Computed values

| Crystal | Symmetry | Case | Theory | Remark | Result | observed |
|---|---|---|---|---|---|---|
| Sn3Ge5 | P3m1 | biaxial ε_∥ = -0.5%, (0001) plane | GFN1-xTB (tight binding) | - | E(ε) − E(0) 0.209 meV atom⁻¹; average in-plane normal stress (+ tensile, − compressive) -0.169 GPa | - |
| Ge3Si | R3m | biaxial ε_∥ = -1%, (10-10) plane | GFN1-xTB (tight binding) | - | calculated minimum direct band gap 0.528 eV | - |
| α-NaOH | Cmcm | +3.6% shear strain between [100] and [010] | HSE06@PBE | - | calculated VBM–CBM gap 4.58 eV | - |
| Ge3SiO8 | P2 | +4.5% shear strain between [001] and [010] | PBE | - | E(ε) − E(0) 7.737 meV atom⁻¹; σ_shear 6.015 GPa | - |
| Ga2AlSb3 | I-4m2 | - | PBEsol | doubtful | crystal density 5.105 g/cm³ | - |
| GaAlAsSb | R3m | [1-100]–[11-20] shear strain: +4.5% | PBE+D3(BJ) | - | calculated VBM–CBM gap 0.17 eV | - |
| BaSrTa2O6 | Amm2 | at 4 GPa | PBE | - | calculated VBM–CBM gap 0.00 eV | - |
| CdInAlO4 | Imma | biaxial ε_∥ = +4.5%, (001) plane | PBE | - | atomic volume 12.9 Å³/atom | - |
| kyawthuite (bismuth antimonate) | C2/c | - | PBEsol+D3(BJ) | - | atomic volume 12.8 Å³/atom | volume 12.86 Å³/atom (293 K, diffraction) |
| K2AgFeH6 | P4/mmm | - | AM05 | - | density of states within about 0.2 eV of the Fermi energy 0.493 states/eV per atom; spin polarization near the Fermi level -81.47 %; largest local spin magnetic moment μ_spin 1.885 μ_B | - |
| TaMo3S8 | P-6m2 | -1.5% biaxial strain in the (0001) plane | PBE+D3(BJ) | - | a-axis lattice constant 3.140 Å; lattice parameter c 24.13 Å; crystal density 5.846 g/cm³; average nearest-neighbor distance ⟨d_NN⟩ 2.406 Å; distance from molybdenum to the closest atom in its first coordination shell 2.397 Å; maximum distance from Mo to its first-shell neighbors 2.397 Å | - |
| WS2 (tungsten disulfide) | - | free-standing 2D crystal, in-plane uniaxial ε = +0.5%, ⊥ shortest lattice translation | GFN1-xTB (tight binding) | - | lowest optical phonon frequency at Γ (imaginary shown as negative) 306.9 cm-1 | - |